Computed values

Q: What does r2SCAN+D3(BJ) give for vacancy-ordered double perovskite SnRb2Cl6 (-2% uniaxial deformation along [001]) (remark: without LO-TO splitting)?
A: The maximum zone-center phonon frequency (no LO-TO splitting) is 316 cm⁻¹.
When SnRb2Cl6 (Fm-3m) is measured, the highest zone-centre phonon is 318 cm⁻¹ (at room temperature, by Raman spectroscopy, on small crystals).

Q: What does PET-MAD-S 1.6 (machine-learned potential) give for Ba2MgIn3 in Cm (remark: without LO-TO splitting)?
A: The maximum zone-center phonon frequency (no LO-TO splitting) is 211 cm⁻¹.

Q: What does GAM give for MgZnSe2 in R3m (remark: without LO-TO splitting)?
A: The maximum zone-center phonon frequency (no LO-TO splitting) is 273 cm⁻¹.

Q: What does DFT-PBEsol give for LaRh2Zn4 in I4/mmm (remark: without LO-TO splitting)?
A: The maximum zone-center phonon frequency (no LO-TO splitting) is 254 cm⁻¹.

Task: estimate the hybrid DFT (HSE06) result for intermetallic ZrPd2Au in I4/mmm (remark: without LO-TO splitting).
Answer: maximum zone-center phonon frequency (no LO-TO splitting) 176 cm⁻¹

Q: What does DFT (r2SCAN) give for tantalum indium carbide (Ta2InC) in P63/mmc (remark: without LO-TO splitting)?
A: The maximum zone-center phonon frequency (no LO-TO splitting) is 659 cm⁻¹.

Q: What does DFT-PBEsol give for intermetallic Zr3FeZn2 in P4/mmm (remark: without LO-TO splitting)?
A: The maximum zone-center phonon frequency (no LO-TO splitting) is 226 cm⁻¹.

Task: estimate the MACE-MPA-0 (machine-learned potential) result for TiCu2 in P6/mmm (remark: without LO-TO splitting).
Answer: maximum zone-center phonon frequency (no LO-TO splitting) 231 cm⁻¹

Task: estimate the PET-OMat-S (machine-learned potential) result for intermetallic TaVMoRu in F-43m (remark: without LO-TO splitting).
Answer: maximum zone-center phonon frequency (no LO-TO splitting) 232 cm⁻¹

Q: What does hybrid DFT (HSE06) give for BaAgGa3 in I-4m2 (remark: without LO-TO splitting)?
A: The maximum zone-center phonon frequency (no LO-TO splitting) is 172 cm⁻¹.

Q: What does DFT (r2SCAN) give for ordered Ga0.2In0.8As0.6P0.4 in R3m (at a pressure of 3 GPa) (remark: without LO-TO splitting)?
A: The maximum zone-center phonon frequency (no LO-TO splitting) is 347 cm⁻¹.

Task: estimate the PBEsol+D3(BJ)-ATM result for intermetallic MgHfIrIn in F-43m (remark: without LO-TO splitting).
Answer: maximum zone-center phonon frequency (no LO-TO splitting) 301 cm⁻¹

Task: estimate the SevenNet-0 (machine-learned potential) result for La2InGa in Fm-3m (remark: without LO-TO splitting).
Answer: maximum zone-center phonon frequency (no LO-TO splitting) 70 cm⁻¹

Task: estimate the DFT-PBEsol result for lanthanum germanide (LaGe5) in Immm (remark: without LO-TO splitting).
Answer: maximum zone-center phonon frequency (no LO-TO splitting) 213 cm⁻¹

Task: estimate the DFT (r2SCAN) result for Ba2SrRuSe6 in I4/m (remark: without LO-TO splitting).
Answer: maximum zone-center phonon frequency (no LO-TO splitting) 199 cm⁻¹

Q: What does rVV10 give for magnesium bismuth telluride (MgBi2Te4) in R-3m (strained +1.2% in shear between [0001] and [1-100]) (remark: without LO-TO splitting)?
A: The maximum zone-center phonon frequency (no LO-TO splitting) is 191 cm⁻¹.

Q: What does DFT-PBEsol give for strontium zinc oxide (SrZnO2) in Cmcm (at the lattice parameters of BaZnO2) (remark: without LO-TO splitting)?
A: The maximum zone-center phonon frequency (no LO-TO splitting) is 575 cm⁻¹.

Task: estimate the DFT-PBEsol result for SrYGa in I4/mmm (remark: without LO-TO splitting).
Answer: maximum zone-center phonon frequency (no LO-TO splitting) 174 cm⁻¹

Task: estimate the HSE06+D3(BJ) result for CdHg3O4 in Pm (-2% biaxial strain in the (010) plane) (remark: without LO-TO splitting).
Answer: maximum zone-center phonon frequency (no LO-TO splitting) 640 cm⁻¹

Task: estimate the hybrid DFT (HSE06) result for intermetallic HfZrMoCu in F-43m (at the lattice parameters of HfZrMoIr) (remark: without LO-TO splitting).
Answer: maximum zone-center phonon frequency (no LO-TO splitting) 196 cm⁻¹

Task: estimate the DFT-PBEsol result for BaScS2F in P4/mmm (remark: without LO-TO splitting).
Answer: maximum zone-center phonon frequency (no LO-TO splitting) 398 cm⁻¹

Q: What does DFT-PBEsol give for lithium indium telluride (LiInTe2) in P-3m1 (at a pressure of 6 GPa) (remark: without LO-TO splitting)?
A: The maximum zone-center phonon frequency (no LO-TO splitting) is 321 cm⁻¹.

Q: What does r2SCAN+rVV10 give for Ge2O3 in R-3 (remark: without LO-TO splitting)?
A: The maximum zone-center phonon frequency (no LO-TO splitting) is 719 cm⁻¹.

Task: estimate the DFT-PBEsol result for β-MoB2 (at a pressure of 10 GPa) (remark: without LO-TO splitting).
Answer: maximum zone-center phonon frequency (no LO-TO splitting) 970 cm⁻¹